Simulation summary

Q: What does DFT (PBE) give for YBi2 [Cmce] (shear strain of +5.4% between the [001] and [100] directions)?
A: The theoretical E_g is 0.00 eV.

Task: estimate the PET-OMat-S (machine-learned potential) result for In2Ga3AlAs6 [Cm].
Answer: mean atomic volume 25.6 Å³ per atom

Q: What does r2SCAN meta-GGA give for ordered Ta0.5Nb0.5C [P-6m2]?
A: The mean atomic volume is 13.1 Å³ per atom.

Task: estimate the PBE+U result for GdFe5Ge7 [Imm2].
Answer: mean atomic volume 14.8 Å³ per atom

In the lab, ZnSe (zincblende, F-43m) shows a highest zone-centre phonon of 207 cm⁻¹ (Raman scattering).
Task: estimate the DFT (PBE) result for ZnSe [P6422] (remark: without LO-TO splitting).
Answer: highest Γ-point phonon frequency 218 cm^-1

Task: estimate the GFN1-xTB (tight binding) result for α-titanium (ε = +1.5% along [1-100], all other strain components zero) (remark: without LO-TO splitting).
Answer: highest Γ-point phonon frequency 302 cm^-1

Task: estimate the PET-OMat-S (machine-learned potential) result for ordered Ge0.25Si0.75 [R3m] (under biaxial strain of -1.5% in the (0001) plane).
Answer: mean atomic volume 20.6 Å³ per atom

Task: estimate the PET-OMat-S (machine-learned potential) result for TiMo2NbO8 [Cmm2] (remark: doubtful: it relaxed to a cell whose proportions differ from the given one's by over 8%; without LO-TO splitting).
Answer: highest Γ-point phonon frequency 760 cm^-1

Q: What does DFT (PBEsol) give for Sc2InAlN4 [R-3m] (under uniaxial strain of +1% in the [0001] direction)?
A: The minimum optical phonon frequency ω_min at the Γ point (imaginary modes negative) is 115.3 cm^-1, the ε_∞ (isotropic average) is 8.554 and the n_∞ (orientational average) is 2.925.

Task: estimate the DFT (PBE) result for Ba2SbVO6 [P4/mmm] (ferromagnetic order).
Answer: ΔH_f -2.29 eV atom⁻¹

Q: What does DFT (PBEsol) give for BaNi2As2 [C2/m]?
A: The DOS within ~0.2 eV of E_F is 0.697 states/eV per atom.

Q: What does DFT (PBEsol) give for PbMg3S2Se2 [Cmmm] (remark: without LO-TO splitting)?
A: The highest Γ-point phonon frequency is 289 cm^-1.

Q: What does PBE+D3(BJ) give for MgCu2SnS4 [I-4] (+1.5% uniaxial strain along [001])?
A: The conduction-band effective mass is 0.13 mₑ.

Task: estimate the DFT (PBE) result for high-temperature tetragonal niobium oxyphosphate (shear strain of +4.5% between the [001] and [100] directions).
Answer: average distance from each atom to its closest neighbor 1.603 Å, minimum distance from O to its nearest neighbors 1.540 Å and first-shell O bond distance (max.) 1.760 Å

Q: What does DFT (PBE) give for Sn3GeO8 [Cmmm]?
A: The mean atomic volume is 11.8 Å³ per atom.

Task: estimate the r2SCAN+D3(BJ) result for zinc thiogallate [R-3m].
Answer: energy difference ΔE with respect to the I-4 phase 84.88 meV/atom

Q: What does WC give for a two-dimensional (2D) nanosheet of GeBi2Te4?
A: The ionization potential (IP) is 5.13 eV.

Q: What does EAM (force field) give for FePtNi6 [Cmcm]?
A: The mean atomic volume is 11.1 Å³ per atom.

Task: estimate the WC result for TiSiO4 [Cmmm] (remark: doubtful: it includes the strain energy of another functional's geometry).
Answer: ΔH_f -2.89 eV atom⁻¹

Q: What does DFT (PBE) give for W6MoN7 [Cm] (under uniaxial strain of +1% in the [010] direction)?
A: The first-shell N bond distance (max.) is 2.253 Å and the avg. transverse strain ε_T is -0.242 %.

When BiAsO4 (rooseveltite, P21/c) is measured, the density is 7.01 g/cm³.
Task: estimate the DFT (PBE) result for BiAsO4 [Cmmm].
Answer: theoretical density 7.247 g/cm³, lattice parameter a 7.018 Å, lattice parameter b 7.264 Å, c-axis length 3.127 Å and mean As-site bond distance (CN = 6) 1.929 Å

Task: estimate the DFT (PBE) result for HfGeO4 [P-4m2] (on the lattice of HfSnO4).
Answer: average distance from each atom to its closest neighbor 2.010 Å and mean Ge-site bond distance (CN = 4) 1.994 Å

Task: estimate the PBEsol+SOC result for NiIr [Pm-3m] (at 1.5 GPa).
Answer: DOS within ~0.2 eV of E_F 1.183 states/eV per atom and Fermi-surface average of v_F 3.636 10⁵ m/s

Q: What does DFT (PBE) give for Ba2GeVS6 [P-3m1] (remark: doubtful: it includes the strain energy of another functional's geometry)?
A: The ΔH_f is -1.11 eV atom⁻¹.